DFT results

InGa5N6 (indium gallium nitride) in P3m1; revPBE0; computed band gap 2.56 eV
Ga2GeTe in I-42d, +1% biaxial strain in the (001) plane; HSE06; computed band gap 0.91 eV
Ag8SF6 in R-3, +1.5% biaxial strain in the (10-10) plane; HSE06; computed band gap 1.11 eV
Ti-Zn-Ga compound Ti3Zn2Ga in Cmmm; PBEsol+SOC; computed band gap 0.00 eV
In3GaAl2P6 (indium gallium aluminum phosphide) in P3m1; SCAN0; computed band gap 2.60 eV
Ca-Zn-Ni compound Ca2ZnNi2 in Immm, on the lattice of Ca2MgNi2; vdW-DF-cx; computed band gap 0.00 eV
baddeleyite-type TiO2 in P21/c, -1.5% biaxial strain in the (001) plane; B3PW91; computed band gap 4.03 eV [expt.: unstrained TiO2 (anatase, I41/amd): band gap = 3.2 eV (bulk value)]
D03 Fe3Ge, +3% biaxial strain in the (110) plane; PBEsol; computed band gap 0.00 eV
Zn-Ag-Cu compound ZnAgCu in P3m1; rMS-RPBEl; computed band gap 0.00 eV
In2GaAlAs4 (indium gallium aluminum arsenide) in Pmm2; HSE06; computed band gap 1.08 eV
ordered Cd0.5Hg0.5Se in Cm; B3PW91; computed band gap 0.91 eV
CaVZnF6 (calcium vanadium zinc fluoride) in P312, +1.2% biaxial strain in the (0001) plane; HSE06; computed band gap 2.91 eV
LuMgNO in P4/mmm; HSE06; computed band gap 2.09 eV
Zn-La-Al compound Zn3LaAl8 in P3m1; HSE06; computed band gap 0.00 eV
Cu-Pd-Ag compound CuPdAg4 in C2/m; HSE06; computed band gap 0.00 eV
Rh-Cu compound RhCu3 in Pmmm; WC; computed band gap 0.00 eV
ordered MgS0.5Te0.5 in R3m; HLE17; computed band gap 2.46 eV
HfTiS2Se2 in P3m1; HSE06; computed band gap 0.75 eV
GeSi2 in P-3m1, at 2 GPa; PBEsol; computed band gap 0.40 eV
V-W compound V3W5 in P4/mmm; HSE06; computed band gap 0.00 eV
Ti-V-Zn compound Ti2VZn in P4/mmm; PBEsol; computed band gap 0.00 eV
K2YO6I in Fm-3m; vdW-DF-cx; computed band gap 1.18 eV
AgSn2 in Fm-3m, -0.8% biaxial strain in the (111) plane; HSEsol; computed band gap 0.00 eV
C2Si3Ge5 in R3m; PBEsol; computed band gap 0.00 eV
BaAl2O4 in P6322, +0.75% uniaxial strain along [1-100]; HSE06; computed band gap 5.58 eV [expt.: BaAl2O4 (P63): optical gap = 6.5 eV (roughly, at 10 K, by ultraviolet excitation spectroscopy, on a powder)]
Hf3GeO8 in C2/m, on the lattice of Ti3GeO8; HSE06 (remark: doubtful: the cells may differ in a second way, such as a distortion that only some of them made, so their differences needn't come from the stated change); computed band gap 4.89 eV
InAl3NSb3 in R3m; r²SCAN+rVV10; computed band gap 0.00 eV
V-W-Rh-Pt compound VWRhPt in Pmmm; HSEsol; computed band gap 0.00 eV
Cu2ZnSnSeTe3 in Cm, +2% biaxial strain in the (001) plane; AM05; computed band gap 0.00 eV
CrFeCoPb in F-43m; r2SCAN; computed band gap 0.00 eV
Mn-Co-Al compound MnCo2Al3 in Cmmm; HISS (remark: not the ground state); computed band gap 0.00 eV
Pb2Sb2O4BrCl in Amm2, +1.6% uniaxial strain along [001], other dimensions held; HSE06; computed band gap 2.89 eV